DFT results

crystal	space group	system	method	remark	result	experimental value
NaAlSi	P4/nmm	-	DFT (LDA)	-	volume 20 Å³/atom	volume = 21.03 Å³/atom (diffraction)
ZnGa2Se4	Aem2	-	HSEsol	-	calculated band gap 2.1 eV	ZnGa2Se4 (phase not stated): band gap = 2.2 eV (298 K, approximate)
InGaPAs	Cm	-2.25% biaxial strain in the (001) plane, other dimensions held	TASK	-	calculated smallest direct gap 1.427 eV	-
Fe6CoPd5	P4/mmm	-	DFT (LDA)	-	net magnetic moment 1.7 μB/atom	-
Zn₆S₅Se	P4̄m2	+3% uniaxial strain parallel to [110]	DFT-PBEsol	-	energy relative to the unstrained cell 3.239 meV/atom; uniaxial stress, positive in tension 1.818 GPa	-
orthorhombic barium orthosilicate	-	-	SevenNet-0 (machine-learned potential)	-	formation energy -3.0 eV/atom	formation enthalpy = -2287.8 kJ/mol (298 K)
Fe₂NF	P4̄m2	at 5 GPa	DFT (LDA)	-	volume 9 Å³/atom	-
Ti₃MoSi₄	Pmmm	under biaxial strain of -0.75% in the (010) plane	DFT-PBEsol	without LO-TO splitting	highest zone-center phonon frequency 420 cm-1	-
Ba₃BPO₇	P6₃mc	+1.5% uniaxial strain parallel to [0001]	DFT-PBE	-	energy relative to the unstrained cell 1.054 meV/atom; uniaxial stress, positive in tension 1.332 GPa	-
bcc tantalum	-	-	DFT-PBEsol	-	density of states within about 0.2 eV of the Fermi level 1.309 states/eV per atom; mean Fermi velocity 6.114 10⁵ m/s; shear modulus (Hill average) 73.04 GPa; Young's modulus (Hill average) 196.3 GPa; elastic constant C11 288.6 GPa; elastic constant C12 169.2 GPa	shear modulus = 69 GPa (bcc (A2)), Young's modulus = 186 GPa (bulk), C11 = 260.2 GPa (bcc, 298 K), C12 = 154.46 GPa (cubic, single crystal, 298 K)
InGaAl₂N₄	Pm	strained +1.5% in shear between [001] and [010]	DFT-PBE	-	calculated band gap 1.6 eV	-
HfSn	P2₁3	-	WC	-	calculated band gap 0.0 eV	-
AlCl3	C2/m	+2.4% biaxial strain in the (001) plane, other dimensions held	PBE+D3	-	mean electron effective mass 0.57 m_e	-
Se (selenium)	Pmma	-	PBE+D3(BJ)	-	volume 22 Å³/atom	Se (P21/c): volume = 29.25 Å³/atom (150 K, diffraction)
Ag₄TiSe₂S₂	P4̄2₁m	-	SevenNet-0 (machine-learned potential)	-	formation energy -0.5 eV/atom	-
Nb₂W₂SSe₇	P3m1	at 8 GPa	PBE+D3(BJ)	-	lattice constant a 3.245 Å; lattice constant c 23.82 Å; density 8.700 g/cm³; mean distance to the nearest neighbour 2.512 Å; shortest distance from Se to its first shell of neighbours 2.512 Å; longest distance from Se to its first shell of neighbours 2.546 Å	-
Sc₃SbTe₆	-	sheet	DFT-PBEsol	doubtful	ionization energy 5.6 eV	-
ZrNiSi₂	Pmn2₁	under biaxial strain of +0.8% in the (001) plane	DFT (LDA)	-	calculated band gap 0.0 eV	-
ZrPtSe₂Te₂	-	sheet	SCAN	doubtful	electron affinity 4.5 eV	-
PdNiGe	P3m1	-	DFT-PBEsol	doubtful: it relaxed to a cell whose proportions differ from the given one's by over 8%	density of states within about 0.2 eV of the Fermi level 0.564 states/eV per atom	-
MgS (magnesium sulfide)	P3m1	(0001)-plane biaxial strain: +2%, cell clamped out of plane	DFT-r2SCAN	-	static dielectric constant 7	unstrained MgS (rock salt, Fm-3m): static permittivity = 11
Heusler Ni2MnSn	Fm-3m	-	DFT (LDA)	-	density of states within about 0.2 eV of the Fermi level 0.683 states/eV per atom; mean Fermi velocity 4.217 10⁵ m/s; spin polarisation near the Fermi level -29.67 %; largest spin moment on one atom 3.262 μB	-
CuZnSe₂	Pmc2₁	-	DFT-PBE	-	formation energy -0.4 eV/atom	-
SrAgSF	P4/nmm	-	PET-OMAD-S (machine-learned potential)	-	volume 18 Å³/atom	-
SbAs (antimony arsenide)	R3m	strained +1.5% in shear between [112̄0] and [0001]	DFT-PBEsol	-	lowest optical phonon at the zone centre (negative if imaginary) 112.7 cm⁻¹	-
Al3P2As	Imm2	-	r2SCAN+D3(BJ)	doubtful: it includes the strain energy of another functional's geometry	formation energy -0.7 eV/atom	-
KZn₄AsO₃	P6̄m2	-	MACE-MPA-0 (machine-learned potential)	-	formation energy -1.1 eV/atom	-
CsLaCl₄	R3̄m	-	DFT-HSE06	-	calculated smallest direct gap 6.220 eV	-
Al₅P₃As₂	I4̄m2	under biaxial strain of -0.75% in the (110) plane	DFT-r2SCAN	-	strain normal to the (110) plane 0.717 %	-
IrCo2	P3m1	at 6 GPa	DFT-PBE	-	lattice constant a 2.624 Å; lattice constant c 12.18 Å; density 14.18 g/cm³; mean distance to the nearest neighbour 2.506 Å; shortest distance from Ir to its first shell of neighbours 2.568 Å; longest distance from Ir to its first shell of neighbours 2.624 Å	-
La₂ScAlO₆	R3̄	under biaxial strain of -0.8% in the (0001) plane	DFT-PBEsol	-	static dielectric constant 35	-
Pb₃Hf₂O₇	I4/mmm	-	DFT-PBEsol	-	formation energy -2.3 eV/atom	-